Calculated properties

- Ta2W3CN4 (P-6m2): PET-OMat-S (machine-learned potential) atomic volume 10.7 Å3/atom
- ordered In0.4Ga0.4Al0.2N (R3m): DFT-LDA atomic volume 12.6 Å3/atom
- RbLi2AsBr6 (R-3): PET-OMAD-S (machine-learned potential) atomic volume 31.5 Å3/atom
- B3PAsSb (Imm2): DFT (r2SCAN) atomic volume 14.4 Å3/atom
- L12 PtAu3: r²SCAN+SOC atomic volume 16.9 Å3/atom
- LaCuSb2 (P4/nmm): BEEF-vdW atomic volume 25.5 Å3/atom
- SrSnO3 (R-3c): rigid-ion Morse (force field) atomic volume 13.4 Å3/atom; vs experiment: SrSnO3 (Pnma): volume = 13.13 Å³/atom (diffraction)
- CaGeN (P4/nmm), uniaxial strain ε = +1% along [001]: hybrid DFT (HSE06) atomic volume 15.9 Å3/atom
- ordered Sn0.125Ge0.25Si0.625 (Pmm2), (100) in-plane biaxial strain of -3.6%: GFN1-xTB (tight binding) atomic volume 22.8 Å3/atom
- CSe (P2_13): r²SCAN+rVV10 atomic volume 28.7 Å3/atom
- BaNi (P6_3/mmc): MACE-MPA-0 (machine-learned potential) atomic volume 28.6 Å3/atom
- InAl3As4 (P3m1): HISS atomic volume 23.9 Å3/atom